First-principles data

| crystal | space group | system | method | result | experiment |
|---|---|---|---|---|---|
| Cs2AgBiCl6 double perovskite | Fm-3m | on the r2SCAN+rVV10 structure | HSE06 with spin-orbit coupling | calculated energy gap 2.26 eV | band gap 2.77 eV (elpasolite (double perovskite), powder, indirect) |
| cubic europium titanate | - | - | r²SCAN0 | C33 385 GPa; C44 130 GPa; C66 130 GPa | C44 116.3 GPa (cubic perovskite, single crystal, 288 K, resonant ultrasound spectroscopy) |
| MgO | Fm-3m | - | GGA-PBEsol | ω_max(Γ) with LO-TO splitting 692 cm^-1; wavenumber of the LO mode at the zone centre 692 cm^-1 | zone-centre LO phonon 728 cm⁻¹ |
| NiB | Cmcm | - | rev-vdW-DF2 | E_form -0.24 eV atom⁻¹ | formation enthalpy -46 kJ/mol, or -0.2384 eV/atom (quoted from thermochemical reference data) |